{"formula": "Fe2RuScO6", "sg": "R3, No. 146", "case": "neutral vacant iron site (3-fold site), 40-atom supercell, referenced to the pure elements", "xc": "PBE", "remark": "doubtful", "energy of formation [eV]": 1.66}
{"formula": "NiMnZr12Te4", "sg": "P-62m, No. 189", "xc": "PBEsol", "density of states within about 0.4 eV of the Fermi energy [states/eV per atom]": 0.803}
{"formula": "rock-salt AlAs", "sg": "Fm-3m, No. 225", "case": "(001) face, film thickness 13.1 Å", "xc": "PBEsol", "remark": "doubtful", "density of states within about 0.2 eV of the Fermi energy [states/eV per atom]": 0.385}
{"formula": "ordered In0.25Ga0.75Sb", "sg": "P-43m, No. 215", "xc": "r2SCAN", "crystal density [g/cm³]": 5.540, "average nearest-neighbor distance ⟨dNN⟩ [Å]": 2.689, "lattice parameter a [Å]": 6.241, "In–neighbour distance averaged over the 4 closest atoms [Å]": 2.791, "Ga–neighbour distance averaged over the 4 closest atoms [Å]": 2.674}
{"formula": "ordered Ga0.5Al0.5P0.5Sb0.5", "sg": "P3m1, No. 156", "xc": "HSE06", "computed energy gap [eV]": 0.00}
{"formula": "zinc-blende ZnSe", "sg": "F-43m, No. 216", "case": "(110) face, film thickness 18.3 Å", "xc": "PBEsol+D3(BJ)", "computed energy gap [eV]": 1.43, "observed": "bulk ZnSe (zincblende, F-43m): band gap 2.67 eV"}
{"formula": "Ga3PAs2", "sg": "P3m1, No. 156", "case": "neutral vacant gallium site (site 6 of 6), periodic cell with 36 atoms", "xc": "MS2", "remark": "doubtful", "net μ_spin per cell [Bohr magnetons]": 0.124, "largest local spin magnetic moment μ_spin [Bohr magnetons]": 0.011}
{"formula": "ordered W0.5Mo0.5S0.5Se1.5", "sg": "P3m1, No. 156", "case": "neutral vacant selenium site (site 3 of 3), 24-atom supercell, referenced to the pure elements", "xc": "rVV10", "energy of formation [eV]": 2.77}
{"formula": "ZrGeTe4", "sg": "Cmc21, No. 36", "xc": "r2SCAN", "lattice parameter a [Å]": 4.034, "length of lattice vector b [Å]": 16.77, "unit cell dimension c [Å]": 11.15, "crystal density [g/cm³]": 5.934, "average nearest-neighbor distance ⟨dNN⟩ [Å]": 2.739, "shortest nearest-neighbor distance [Å]": 2.694, "observed": "a = 3.986, b = 15.95, c = 11.021 Å (orthorhombic layered, single crystal XRD, on the paper's own axes)"}
{"formula": "Au5Sb", "sg": "R32", "case": "Pb substituting for Sb, 1 in 4", "xc": "PET-MAD-S 1.6 (machine-learned potential)", "energy of substitution [eV]": -0.21}
{"formula": "CdPbTe2", "sg": "R-3m, No. 166", "xc": "MACE-MPA-0 (machine-learned potential)", "remark": "without LO-TO splitting", "ω_max(Γ) [cm⁻¹]": 104}
{"formula": "ordered LiBr0.5Cl0.5", "sg": "P4/mmm, No. 123", "xc": "PBE", "remark": "doubtful", "direction-averaged hole mass mh (harmonic mean) [m0]": 1.182}
{"formula": "Hg2SiO4", "sg": "Fddd", "xc": "MACE-MPA-0+D3(BJ) (machine-learned potential)", "atomic volume [A^3/atom]": 14.6}
{"formula": "ordered Mg0.2Zn0.8S0.8Se0.2", "sg": "R3m, No. 160", "xc": "PET-MAD-S 1.6+D3(BJ) (machine-learned potential)", "bulk modulus K [GPa]": 70}
{"formula": "ordered W0.5Mo0.5N", "sg": "P3m1, No. 156", "case": "(11-20) face, film thickness 7.3 Å", "xc": "PBE", "WF [eV]": 3.91}
{"formula": "Cu5Ni2", "sg": "C2/m, No. 12", "xc": "PET-OMat-S (machine-learned potential)", "E_f [eV per atom]": 0.01}
{"formula": "ZrSiO4", "sg": "C2, No. 5", "xc": "MACE-MPA-0 (machine-learned potential)", "E_f [eV per atom]": -3.09, "observed": "ZrSiO4 (phase not stated): formation enthalpy -2033.4 kJ/mol (298 K)"}
{"formula": "Pt6ZrCa", "sg": "P4/mmm, No. 123", "case": "neutral native platinum interstitial, 32-atom supercell, referenced to the pure elements", "xc": "PBE", "energy of formation [eV]": 3.10}
{"formula": "K2MgZnF6", "sg": "I4/mmm", "case": "Na substituting for K, 1 in 6", "xc": "PBE", "lattice parameter a [Å]": 5.764, "unit cell dimension c [Å]": 8.146, "⟨dNN⟩ (dopant site, 12-fold coordination) [Å]": 2.855, "change in average atomic volume [%]": -1.030}
{"formula": "In3PAsSb", "sg": "Imm2", "xc": "r2SCAN", "lattice parameter a [Å]": 4.386, "length of lattice vector b [Å]": 4.387, "unit cell dimension c [Å]": 18.49, "crystal density [g/cm³]": 5.340, "average nearest-neighbor distance ⟨dNN⟩ [Å]": 2.652, "shortest nearest-neighbor distance [Å]": 2.602}
{"formula": "InGaAlSb3", "sg": "Imm2", "case": "(010) surface, 8.9 Å film", "xc": "HSE06@PBE", "E_vac − E_CBM [eV]": 3.74}
{"formula": "HfO2", "sg": "P42/nmc", "case": "neutral O vacancy, under -3% of biaxial strain in the (001) plane, 24-atom cell, O-rich", "xc": "optB86b-vdW", "remark": "doubtful: it includes the strain energy of another functional's geometry", "energy of formation [eV]": 6.26}
{"formula": "AlScGa4As6", "sg": "Cm, No. 8", "case": "neutral vacant arsenic site (site 4 of 6), periodic cell with 36 atoms", "xc": "PBE", "remark": "doubtful", "net μ_spin per cell [Bohr magnetons]": 0.258, "largest local spin magnetic moment μ_spin [Bohr magnetons]": 0.019}
{"formula": "rutile TiO2", "case": "(100) face, film thickness 11.5 Å", "xc": "PBEsol", "surface energy γ [J m⁻²]": 0.84, "observed": "TiO2 (rutile, P42/mnm): mean surface energy 2.2 J/m² (anhydrous surface)"}